At the r2SCAN+rVV10 level, MgSc2HfTe6 [C2/m] shows a volume of 29.6 Å³ per atom.
At the r2SCAN+rVV10 level, ReSeS [P-1] shows a volume of 19.7 Å³ per atom.
According to r²SCAN, MgPtIn [F-43m] has a volume of 21.0 Å³ per atom.
At the r²SCAN level, NaSc3Ga4Zr2N10 [R3m] shows a volume of 11.9 Å³ per atom.
According to r²SCAN, Ba2Zr2TiO8 [Cm] has a volume of 14.0 Å³ per atom.
According to r²SCAN, KIr2Ge2 [I4/mmm] has a volume of 19.8 Å³ per atom.
According to r2SCAN+rVV10, Ga2S3 [Cmc21] has a volume of 21.6 Å³ per atom. When Ga2S3 (Cc) is measured, the volume is 21.34 Å³/atom (294 K, diffraction).
At the rev-vdW-DF2 level, Ba2YCu2Si2 [R-3m] shows a volume of 27.6 Å³ per atom.
According to r2SCAN+rVV10, CuZn9S9I [Pmc21] has a volume of 20.1 Å³ per atom.
According to r²SCAN, TiNbHgB3 [P-3m1] has a volume of 11.6 Å³ per atom.
According to r2SCAN+rVV10, Ti5Os8Sn3 [Pm-3m] has a volume of 15.2 Å³ per atom.
According to r²SCAN, TiFeSn [F-43m] has a volume of 18.8 Å³ per atom. Measurements on TiFeSn (F-43m) find a volume of 21.14 Å³/atom (diffraction).